First-principles data

| crystal | symmetry | system | method | result | experiment |
|---|---|---|---|---|---|
| trigonal GaAlAs₂(11-20) surface | No. 156 | 8.0 Å thin film | HSE06@PBE | ionization potential (IP) 5.73 eV | - |
| cubic PdSe₂ | - | neutral antisite Pd on the Se sublattice, 24-atom supercell | DFT (PBEsol) | near-Fermi-level density of states (DOS, window half-width ≈ 0.4 eV) 0.583 states/eV per atom | - |
| rhombohedral MgSi₂ | No. 166 | neutral interstitial O atom, 48-atom supercell | DFT (PBEsol) | displacement d_max of the most displaced host atom 0.271 Å | - |
| β-InSe | No. 194 | sheet, layer number N = 1 | HSE06@PBE | calculated E_gap 2.32 eV | bulk InSe (P63/mmc): band gap = 1.28 eV |